DFT results

Within the study of a defect (r2SCAN, against HSE06's band edges, with one trapped carrier's self-interaction removed), an Al interstitial in zinc hafnium oxide Zn2HfO4 [C2/m, #12] is found to have a defect's formation energy in mid-gap, under the growth that favours it of 0.25 eV and an interstitial's formation energy in mid-gap, from its element of -3.34 eV.

The (11-20) surface of strontium gallium tin hydride SrGaSnH [P3m1, #156] was studied in r2SCAN+rVV10, where its ionization potential equals 4.02 eV.

Within r2SCAN, TaSmNaKO5 [P4/nmm, #129] is found to have an energy of formation of -2.99 eV per atom.

Within HSE06+D3, Ga4HgAs4Se [R3m, #160] is found to have an energy of formation of -0.39 eV per atom.

Within r2SCAN, the (10-12) surface of manganese germanide Mn5Ge3 [P6_3/mcm, #193] is found to have an adsorption energy of O by r2SCAN of -0.586 eV.

Within r2SCAN+rVV10, ZrSrGe2O7 [P2_1/c, #14] is found to have a shear modulus of 46 GPa and a Young's modulus of 118 GPa.

The (11-3) surface of Y2MnFeO6 [P21/c] was studied in r2SCAN+U, where its adsorption energy of NH3 on a metal or metalloid ion equals -1.17 eV.

Sn8Zn7CuAg16Te8S24 [Cm, #8] was studied in r2SCAN+rVV10, where its density equals 5.33 g/cm³, its energy above competing phases equals 80 meV/atom, its cohesive energy equals 3.31 eV/atom and its states at Fermi level equals 0.20 per eV per atom.

Within r2SCAN, the iron cobalt germanide Fe2Co3Ge [P-3m1, #164] is found to have a shear modulus of 108 GPa and a Young's modulus of 276 GPa.

Experiment gives ZnWO4 (P2/c) a volume of 11.07 Å³/atom (293 K, diffraction). the zinc tungsten oxide ZnWO4 [P2/c, #13] was studied in r2SCANh, where its volume equals 10.9 Å³ per atom.

Within the study of adsorption in BEEF-vdW (on RPBE's structures), the (201) surface of B20 RhSi [P2_13, #198] (slab: large) is found to have a spread of the adsorption energy of H over BEEF-vdW's ensemble of 0.10 eV.

Within r2SCAN+rVV10, the Ca-Mg-Ga compound CaMg8Ga4 [I4/mmm, #139] is found to have an energy of formation of -0.17 eV per atom.

The (100) surface of lutetium cadmium oxide Lu2CdO4 [Fd-3m, #227] was studied in r2SCAN (remark: may be polar), where its surface energy equals 1.53 J/m².

Within r2SCAN, the Zr-Cd-In compound Zr2CdIn [Cmmm, #65] is found to have a bulk modulus of 99 GPa.

Within the study of doping limits (r2SCAN, against HSE06's band edges), AlInCu2SeS3 [P1, #1] is found to have a n-type doping limit below the conduction-band bottom of 0.44 eV, a p-type doping limit above the valence-band top of -0.13 eV and a higher doping limit of 0.44 eV.

the Rh-Zn-Al compound Rh3ZnAl2 [P4/mmm, #123] was studied in r2SCAN, where its volume equals 13.2 Å³ per atom.

Experimentally, NbON (P21/c) has an optical gap of 2.1 eV (at an unstated temperature, on a film). baddeleyite-type NbON [P2_1/c, #14] was studied in DD-r2SCANH with spin-orbit coupling, where its calculated band gap equals 2.72 eV.

A Mg substitutional on Ga in beta-Ga2O3 [C2/m, #12] was studied in the study of a defect (r2SCAN, against HSE06's band edges, with one trapped carrier's self-interaction removed), where its defect's formation energy in mid-gap, under the growth that favours it equals 1.02 eV.

The (010) surface of Cu6Al5 [Cmm2] was studied in r2SCAN, where its surface energy equals 1.33 J/m².

Within B3LYP, the lutetium bismuth oxide LuBiO4 [P4/nbm, #125] is found to have a net moment of 0.00 μB per atom.

Within r2SCAN, the nickel indium oxide NiInO3 [Pnma, #62] is found to have a calculated band gap of 0.00 eV.

The (1-12) surface of calcium titanium nitride Ca4TiN4 [P-1, #2] was studied in r2SCAN, where its surface energy equals 1.22 J/m².

The (111) surface of Ce-In-Bi compound CeIn2Bi [P4/mmm, #123] was studied in r2SCAN, where its work function equals 3.66 eV.

Within an optimally tuned hybrid with spin-orbit coupling, the barium scandium oxide Ba2Sc2O5 [Ima2, #46] is found to have a calculated band gap of 4.89 eV.